Calculated properties

Within GGA-PBEsol, hexagonal Li2Ba2SbBi (P-6m2, #187) is found to have a hole mass (harmonic mean over directions) of 0.148 m_e. trigonal HfSnSe2Te2 (P3m1, #156) (at 1.5 GPa) was studied in rev-vdW-DF2, where its volume equals 27.2 Å³ per atom. Within TPSS, hexagonal ordered Ta0.5Nb0.5Ir3 (P-6m2, #187) (remark: doubtful: it includes the strain energy of another functional's geometry) is found to have a formation energy of -0.64 eV per atom. Within revPBE0, triclinic ordered AgCd0.5Zn1.5GaS4 (P1, #1) (at 4 GPa) is found to have a calculated band gap of 3.64 eV. Within GGA-PBEsol, rhombohedral Pt (platinum) (R-3m, #166) is found to have a volume of 15.1 Å³ per atom. Experiment gives Pt (Fm-3m) a volume of 15.08 Å³/atom (diffraction). Re3Fe (P63/mmc) was studied in GGA-PBEsol, where its density equals 18.96 g/cm³, its mean distance to the nearest neighbour equals 2.649 Å, its lattice constant a equals 5.367 Å, its lattice constant c equals 4.314 Å and its mean distance from the Re site to its 12 nearest neighbours equals 2.671 Å. orthorhombic NbCo6Ti5 (Cmmm, #65) was studied in r²SCAN, where its formation energy equals -0.37 eV per atom. Within r²SCAN, orthorhombic V2Ni3 (Cmcm, #63) is found to have a volume of 11.5 Å³ per atom. Within HSE, trigonal Ga3PAsSb (P3m1, #156) (under uniaxial strain of -1% in the [0001] direction) is found to have a calculated band gap of 0.35 eV. trigonal SrIrRhO6 (P-31m, #162) was studied in GGA-PBEsol (remark: doubtful: two programs disagree under PBEsol), where its energy relative to the P312 order equals 21.49 meV/atom. Within HSE06+BSE, monoclinic KLaTi2O6 (C2/m, #12) (remark: doubtful) is found to have a binding energy of the lowest direct exciton of 1.264 eV, an energy of the lowest bright exciton of 3.919 eV and a refractive index at 589 nm with excitons of 1.978. Within r²SCAN, monoclinic HfZr2Pd4As4 (Pm, #6) (under uniaxial strain of +2.25% in the [001] direction) is found to have an energy relative to the unstrained cell of 4.502 meV/atom and a uniaxial stress, positive in tension of 3.514 GPa. monoclinic Ag2ZnSiSe2Te2 (C2, #5) was studied in GGA-PBEsol, where its calculated band gap equals 0.25 eV. Within GGA-PBEsol, tetragonal ordered Hf0.25Zr0.25Ti0.5O2 (P-42m, #111) is found to have a median energy of the optical transitions of 6.215 eV. Within GGA-PBEsol, tetragonal WNi4Al3 (I4/mmm, #139) is found to have a formation energy of -0.41 eV per atom. tetragonal ordered Ta3W0.5Mo0.5 (I4/mmm, #139) (under biaxial strain of +1% in the (110) plane) was studied in PET-OMAD-S (machine-learned potential), where its volume equals 17.2 Å³ per atom.